First-principles data

| crystal | symmetry | system | functional | remark | result | expt. |
|---|---|---|---|---|---|---|
| Ti2MnB6 (titanium manganese boride) | R-3m | - | LDA | - | near-Fermi-level density of states (DOS, window half-width ≈ 0.2 eV) 0.481 states/eV per atom; spin polarisation near the Fermi level 40.66 %; maximum site-projected spin moment 1.946 Bohr magnetons | - |
| SnCuGe (tin copper germanide) | F-43m | - | SOGGA | - | bulk elastic modulus 88 GPa | - |
| HfZrMoN3 | P-6m2 | - | PBEsol | - | volume 11 Å3/atom | - |
| TiMo3S4Te4 | P3m1 | +1% uniaxial strain along [11-20], other dimensions held | r²SCAN+D3(BJ) | without LO-TO splitting | highest Γ-point phonon frequency 428 cm^-1 | - |
| Mg6RhAg | I4/mmm | - | HSE06 | - | near-Fermi-level density of states (DOS, window half-width ≈ 0.2 eV) 0.257 states/eV per atom | - |
| BaCaCdS3 (barium calcium cadmium sulfide) | Cmcm | - | SevenNet-l3i5 (machine-learned potential) | - | volume 27 Å3/atom | - |
| Ge1 Nb1 Si3 Ti1 | C2 | - | PBEsol | - | bulk elastic modulus 163 GPa | - |
| intermetallic FePt5 | Cmmm | - | r²SCAN | - | frequency of the lowest Γ-point optical mode (negative values denote imaginary frequencies) 93.53 cm^-1 | - |
| rhombohedral KNbO3 | R3m | - | LAK | - | volume 14 Å3/atom | KNbO3 (P4mm): volume 12.98 Å³/atom (diffraction) |
| intermetallic NbMo2 | Fd-3m | - | r²SCAN | doubtful | average distance an electron travels between collisions at room temperature 0.982 nm | - |
| WRu3Si4 (tungsten ruthenium silicide) | R3 | - | PBEsol | - | near-Fermi-level density of states (DOS, window half-width ≈ 0.2 eV) 0.572 states/eV per atom | - |
| LaVO4 | I41/a | - | PBEsol | - | calculated minimum direct energy gap 3.191 eV | - |
| Al6 As4 P1 Sb1 | P3m1 | - | HSE06 | - | calculated bandgap 1.2 eV | - |
| ZrTi3Ta4Si4 (zirconium titanium tantalum silicide) | I4mm | - | r²SCAN | - | theoretical density 8.743 g cm⁻³; mean NN distance 2.651 Å; a 5.319 Å; cell parameter along the c axis 14.38 Å; mean nearest-neighbour (NN) distance of zirconium for a coordination number of 5 2.726 Å; mean nearest-neighbour (NN) distance of titanium for a coordination number of 5 2.717 Å | - |
| PtNi3O6 (platinum nickel oxide) | R3 | - | BLYP+U | - | volume 11 Å3/atom | - |
| Al1 As1 Ga1 Sb1 | Pmm2 | at p = 3 GPa | GLLB-SC | - | calculated bandgap 0.6 eV | - |
| Cs2 Ge1 P2 | Ibam | biaxial ε∥ = -2.4%, (100) plane | HSE06 | - | maximum distance from Ge to its first-shell neighbors 2.346 Å; relative change in the (100) interplanar spacing 2.101 % | - |
| Na2BaSnCl6 (sodium barium tin chloride) | R3 | - | r²SCAN+rVV10 | - | effective mass of electrons 1.04 mₑ | - |
| c-boron nitride | - | -1.5% [111] uniaxial strain, lateral dimensions fixed | non-SCC DFTB (tight binding) | - | total energy per atom referenced to zero strain 3.240 meV per atom; σ (uniaxial, tension positive) -11.24 GPa | - |
| distrontium divanadate | C2/m | lattice fixed to that of Ba2V2O7 | PBEsol0 | - | calculated minimum direct energy gap 5.699 eV | unstrained Sr2V2O7 (P-1): band gap 2.97 eV (powder, UV-visible absorption edge) |
| C6 Si2 Ta1 W3 | P3m1 | - | r²SCAN | - | volume 12 Å3/atom | - |
| LiS8 (lithium sulfide) | C2 | - | HSE06 | doubtful: it includes the strain energy of another functional's geometry | ΔEf 0.0 eV/atom | - |
| intermetallic WPd3 | I4/mmm | - | EAM (force field) | - | volume 16 Å3/atom | - |
| Cd7 Se6 Te1 | R3m | - | r²SCAN | - | a 4.381 Å; cell parameter along the c axis 75.08 Å; theoretical density 5.543 g cm⁻³; mean NN distance 2.665 Å | - |